Simulation summary

According to HSE12s, BaCaAg4Sn4 (Cmmm) has a cell volume per atom of 26 Å3/atom. According to DFT (r2SCAN), CsH4N2Na (Pm) has a cell volume per atom of 16 Å3/atom. According to DFT (r2SCAN), Ag2HgPbS2TeSe (P1) has a density of 6.544 g/cc, a mean NN distance of 2.584 angstrom, a lattice constant a of 6.042 angstrom, a b-axis lattice constant of 6.102 angstrom, a cell parameter along the c axis of 7.472 angstrom and an avg. NN distance at the Pb site (4 neighbors) of 2.682 angstrom. At the PET-MAD-S 1.6 (machine-learned potential) level, FrPtH (Cmcm) shows a lowest zone-centre optic mode frequency (negative when imaginary) of 13.70 cm⁻¹. At the vdW-DF level, AlBN2 (R3m) (+1% isotropic strain within the (0001) plane) shows a computed band-gap energy of 3.5 eV. At the PET-OMAD-S (machine-learned potential) level, silicon diselenide (SiSe2) (I-42d) (remark: without LO-TO splitting) shows a highest-frequency Γ mode without LO–TO splitting of 441 cm⁻¹. In experiments on SiSe2 (bulk chain structure of edge-sharing tetrahedra, Ibam), the highest zone-centre phonon is 515 cm⁻¹ (Raman). At the PET-OMat-S+D3(BJ) (machine-learned potential) level, In4PAsSb2 (Pmm2) (+1% biaxial strain in the (001) plane) shows a ΔE vs. the undeformed cell of 1.119 meV/atom and an average in-plane stress (σxx + σyy)/2 (tensile > 0) of 0.567 GPa. At the DFT (PBEsol) level, Ag2Na3H5 (C2/m) (remark: doubtful: two programs disagree under PBEsol) shows an electron effective mass of 0.63 m_0. According to DFT (r2SCAN), the La-Ni-Zn compound La2NiZn (Amm2) (at 3 GPa) has a lowest zone-centre optic mode frequency (negative when imaginary) of 56.04 cm⁻¹. According to DFT (r2SCAN), Rh2PdGa (I4/mmm) has a cell volume per atom of 14 Å3/atom. At the r²SCAN+rVV10 level, HfVTi2S8 (hafnium vanadium titanium sulfide) (P3m1) (at the lattice parameters of HfZrTi2S8) (remark: without LO-TO splitting) shows a highest-frequency Γ mode without LO–TO splitting of 361 cm⁻¹. At the DFT (PBEsol) level, Al2As4BGa (P3m1) shows a Hill shear modulus of 43.83 GPa, an isotropic Young's modulus in the Voigt–Reuss–Hill (VRH) scheme of 110.9 GPa, an elastic tensor component C11 of 136.0 GPa, an elastic tensor component C12 of 50.57 GPa, an elastic tensor component C13 of 37.65 GPa and an elastic tensor component C33 of 190.4 GPa.